Nb$_{3}$RuMo$_{4}$ [No. 123]
functional: HSE06 hybrid DFT
N(E) within ~0.2 eV of E$_{F}$: 0.664 states/eV per atom
G$_{H}$: 78.72 GPa
E$_{VRH}$: 213.8 GPa
elastic stiffness constant C$_{11}$: 382.6 GPa
elastic stiffness constant C$_{12}$: 205.1 GPa
elastic stiffness constant C$_{13}$: 167.6 GPa

Ag2ZnGeS3Se [No. 8]
functional: PET-OMat-S+D3(BJ) (machine-learned potential)
softest optical mode frequency at q = 0 (negative if unstable): 41.76 1/cm

In$_{2}$GaAlAs$_{3}$P [No. 8]
functional: DFT (PBEsol)
softest optical mode frequency at q = 0 (negative if unstable): 48.52 1/cm

CdI2-type tin diselenide, uniaxial [1$\bar{1}$00] strain of +2.25%
functional: PET-MAD-S 1.6+D3(BJ) (machine-learned potential)
volume: 26.3 A^3/atom
observed: unstrained SnSe2 (P-3m1): volume 25.73 Å³/atom (diffraction)